As measured, unstrained C7H6ClN3O4S2 (P1) has a volume of 11.34 Å³/atom (130 K, diffraction). rVV10 gives C7H6ClN3O4S2 (P1) (+1% biaxial strain in the (001) plane) (remark: doubtful: the cell isn't fully relaxed) a V/N of 11 A^3/atom.

MACE-MPA-0 (machine-learned potential) gives orthorhombic NbPd4Ta (Cmmm) (biaxial ε_∥ = +1%, (001) plane) a V/N of 17 A^3/atom.